Calculated properties

## C16H10HgN4S4 (C2), under biaxial strain of -0.8% in the (001) plane
PET-OMAD-S+D3(BJ) (machine-learned potential) results
V/N: 11.4 A^3/atom
experiment: unstrained C16H10HgN4S4 (C2): volume 12.51 Å³/atom (105 K, diffraction)

## BaCu2Pt3 (P6/mmm)
DFT (PBEsol) results
V/N: 17.6 A^3/atom

## Hf2Ir3MoTi2 (I-4m2)
DFT (PBEsol) results
V/N: 15.9 A^3/atom

## GaNi3 (I4/mmm)
r2SCAN meta-GGA results
V/N: 11.1 A^3/atom